| Formula | Symmetry | System | Theory | Cell volume per atom [Å^3/atom] | lab value |
|---|---|---|---|---|---|
| zinc-blende ZnS | - | +2.4% (001) biaxial strain | r2SCAN+D3(BJ) | 19.6 | unstrained ZnS (F-43m): volume 19.78 Å³/atom (diffraction) |
| alpha-copper gallium oxide | - | external pressure of 5 GPa | GGA-PBEsol | 10.6 | CuGaO2 (R-3m) at ambient pressure: volume 11.32 Å³/atom (diffraction) |
| GaAl2P3 | I-4m2, #119 | - | GFN1-xTB (tight binding) | 21.8 | - |
| ordered SnSb0.75As0.25 | Pm-3m, #221 | - | GGA-PBEsol | 27.1 | - |
| GaB2N2P | I-4m2, #119 | - | r²SCAN | 9.6 | - |
| cubic perovskite CsCdF3 | Pm-3m | -1% biaxial strain in the (001) plane | rSCAN | 17.5 | - |
| TiAg2Al | P4mm, #99 | - | r²SCAN | 16.5 | - |
| rock-salt zinc oxide | Fm-3m, #225 | external pressure of 6 GPa | rigid-ion Morse (force field) | 8.8 | ZnO (P63mc) at ambient pressure: volume 11.90 Å³/atom (293 K, diffraction) |
| face-centered cubic lithium metal | - | - | GGA-PBE | 20.3 | volume 21.35 Å³/atom (diffraction) |
| rock-salt AgCl | Fm-3m | at 2 GPa | PBE+D3(BJ) | 20.4 | AgCl (Fm-3m) at ambient pressure: volume 21.33 Å³/atom (diffraction) |
| 2H-CuAlO2 | P63/mmc | - | GGA-PBEsol | 9.9 | volume 9.99 Å³/atom (diffraction) |
| MgZnO2 | P63mc | - | PET-OMAD-S+D3(BJ) (machine-learned potential) | 11.6 | - |